How well do first-principles methods describe CsCl-type ZrZn?

### Melting point
| source | value | notes |
|---|---|---|
| PET-MAD, by thermodynamic integration, by a universal potential | 1524 K | calculated |
| experiment | 1050 °C, or 1323 K | incongruent |

### Lattice constant a
| source | value | notes |
|---|---|---|
| PBEsol | 3.294 Å | calculated |
| r2SCAN | 3.323 Å | calculated |
| experiment | 3.336 Å | CsCl type |

### Volume
| source | value | notes |
|---|---|---|
| PET-OMAD-S (machine-learned potential) | 17.83 Å³/atom | calculated |
| WC | 17.73 Å³/atom | calculated |
| r2SCAN+SOC | 18.34 Å³/atom | calculated |
| optB88-vdW | 18.31 Å³/atom | calculated |
| PET-OMat-S (machine-learned potential) | 18.63 Å³/atom | calculated |
| LDA+SOC | 17.39 Å³/atom | calculated |
| r2SCAN+rVV10 | 18.16 Å³/atom | calculated |
| PBE | 18.6 Å³/atom | calculated |
| optB86b-vdW | 18.2 Å³/atom | calculated |
| the RPA on the volume (on r2SCAN's orbitals) | 18.27 Å³/atom | calculated |
| PBEsol | 17.87 Å³/atom | calculated |
| MACE-MPA-0 (machine-learned potential) | 18.55 Å³/atom | calculated |
| r2SCAN | 18.35 Å³/atom | calculated |
| LDA | 17.25 Å³/atom | calculated |
| experiment | 18.56 Å³/atom | diffraction |